Calculated properties

We ran PBEsol on intermetallic Cu5AuSn2 [Amm2] and found that its cell parameter a is 4.281 angstrom, its lattice parameter b is 5.692 angstrom, its length of lattice vector c is 9.687 angstrom, its density is 10.58 g/cm^3 and its average nearest-neighbor distance is 2.632 angstrom. We ran LDA (VWN) on TiP-type molybdenum monocarbide (remark: doubtful) and found that its density of states at the Fermi level is 0.347 states/eV per atom. When CuS2 [P63/mmc] is calculated with PBE+D3(BJ), the volume per atom is 17.3 Å³/atom. Experimentally, CuS2 (P21) has a volume of 15.46 Å³/atom (293 K, diffraction). We ran PBE+D3(BJ) on Re4S5Se3 [Pm] and found that its volume per atom is 18.3 Å³/atom. We ran PBEsol on AlMo3C2 MAX phase (-1.2% biaxial strain in the (0001) plane) and found that its electronic DOS in a window of about ±0.4 eV centered on the Fermi energy is 0.731 states/eV per atom, its total energy per atom referenced to zero strain is 4.301 meV per atom and its average in-plane stress (tensile positive) is -4.412 GPa. When zinc tin hafnium oxide (Zn2SnHfO6) [R3] is calculated with PBEsol, the density is 7.646 g/cm^3, the average nearest-neighbor distance is 2.000 angstrom, the cell parameter a is 5.273 angstrom, the length of lattice vector c is 14.18 angstrom and the mean Hf-site bond distance (CN = 6) is 2.078 angstrom. When PbHfSrBaO6 [Pmm2] is calculated with HSE06, the theoretical minimum vertical band gap is 2.962 eV. When TaSiC2 [P3m1] (P3m1 order with 12% unlike pairs) is calculated with LAK, the electronic DOS in a window of about ±0.4 eV centered on the Fermi energy is 0.203 states/eV per atom. When Li2Ti2CrO7 [P21/m] is calculated with r2SCAN, the highest spin magnetic moment among all atomic sites is 1.980 μB. When ruthenium iridium oxide (RuIr3O8) [R-3] is calculated with r2SCAN, the ΔHf is -0.94 eV/atom. We ran rev-vdW-DF2 on VWP2Br2 [P-6m2] (remark: doubtful) and found that its volume per atom is 18.6 Å³/atom. We ran PBE on GaInPAs [P3m1] and found that its ΔHf is -0.24 eV/atom. We ran PBE+D3(BJ) on yttrium monochloride [R-3m] and found that its density is 3.776 g/cm^3, its average nearest-neighbor distance is 2.760 angstrom, its cell parameter a is 3.682 angstrom, its length of lattice vector c is 27.95 angstrom and its mean Y-site bond distance (CN = 3) is 2.760 angstrom. When ScTaO4 [Cmmm] is calculated with PBEsol, the hole effective mass (harmonic mean over directions) is 2.167 m_e. When GaAl6As6Sb [R3m] is calculated with PBE, the volume per atom is 24.5 Å³/atom. We ran PBEsol on silica [Pbca] and found that its volume per atom is 8.1 Å³/atom. In experiments on SiO2 (P3221), the volume is 12.54 Å³/atom (diffraction). When Heusler InMgNi2 is calculated with PBEsol, the electronic DOS in a window of about ±0.2 eV centered on the Fermi energy is 0.587 states/eV per atom, the Fermi-surface average of vF is 5.825 10⁵ m/s, the Hill shear modulus is 42.70 GPa, the isotropic Young's modulus in the Voigt–Reuss–Hill (VRH) scheme is 114.7 GPa, the elastic stiffness constant C11 is 139.8 GPa and the elastic stiffness constant C12 is 113.1 GPa. We ran PBE on cobalt iridium silicide (CoIr2Si6) [P-3m1] (-2% uniaxial strain along [1-100]) and found that its volume per atom is 14.7 Å³/atom. When cubic Laves phase yttrium dialuminide is calculated with PBEsol, the ν (Hill average) is 0.199, the polycrystalline P-wave velocity is 6.513 km s⁻¹, the transverse acoustic velocity vT in polycrystalline form is 3.994 km s⁻¹ and the elastic Debye temperature θD is 484.9 K. In experiments on it, the Debye temperature is 473 K (MgCu2 type, calorimetric, specific heat). We ran PBE on Pb2RuTaO6 [Pmm2] (remark: doubtful: it includes the strain energy of another functional's geometry) and found that its ΔHf is -1.59 eV/atom. When zirconium platinum nickel germanide (ZrPt2NiGe4) [Pm] (-2% uniaxial strain along [010]) is calculated with PBEsol, the maximum first-shell Pt–neighbour separation r_max is 3.091 angstrom and the strain averaged over the two transverse directions is 0.734 %. We ran CHGNet 0.3.0 (machine-learned potential) on SnGeO4 [Cmmm] (-1.5% biaxial strain in the (010) plane) and found that its total energy per atom referenced to zero strain is 7.814 meV per atom and its average in-plane stress (tensile positive) is -7.953 GPa. When Al2PSb [R3m] is calculated with r2SCAN, the frequency of the lowest Γ-point optical mode (negative values denote imaginary frequencies) is 80.15 1/cm. We ran PET-MAD-S 1.6 (machine-learned potential) on scandium indium nitride (ScIn3N4) [Cm] and found that its volume per atom is 15.3 Å³/atom. We ran PET-OMAD-S (machine-learned potential) on fluorite-type nickel disilicide (-2.4% uniaxial strain along [001], other dimensions held) (remark: without LO-TO splitting) and found that its highest-frequency Γ mode without LO–TO splitting is 351 1/cm. When GeSi5C6 [Cm] is calculated with PBEsol, the volume per atom is 10.6 Å³/atom. We ran LDA on intermetallic Nb3W3Co6Ni [Cm] (remark: doubtful: it includes the strain energy of another functional's geometry) and found that its ΔHf is -0.17 eV/atom. We ran PBE on intermetallic Cu5NiSn2 [Pmm2] (-0.8% uniaxial strain along [010]) and found that its electronic DOS in a window of about ±0.2 eV centered on the Fermi energy is 0.345 states/eV per atom, its total energy per atom referenced to zero strain is 0.427 meV per atom and its uniaxial stress σ (positive in tension) is -1.216 GPa. When RbScF4 [P4/mbm] (on the lattice of RbAlF4) is calculated with PBE, the frequency of the lowest Γ-point optical mode (negative values denote imaginary frequencies) is -125.1 1/cm, the ⟨ε∞⟩ is 2.391, the isotropically averaged refractive index n(λ → ∞) is 1.546 and the ne − no is 0.013. We ran BLYP on Al5YN6 [P4/mmm] and found that its hole effective mass (harmonic mean over directions) is 0.267 m_e. When zirconium manganese silicide (Zr3Mn8Si) [P3m1] is calculated with PBEsol, the electronic DOS in a window of about ±0.4 eV centered on the Fermi energy is 1.214 states/eV per atom, the spin polarization around the Fermi energy is 1.55 % and the highest spin magnetic moment among all atomic sites is 0.668 μB. When cobalt aluminide [R-3m] is calculated with RPBE, the volume per atom is 12.7 Å³/atom.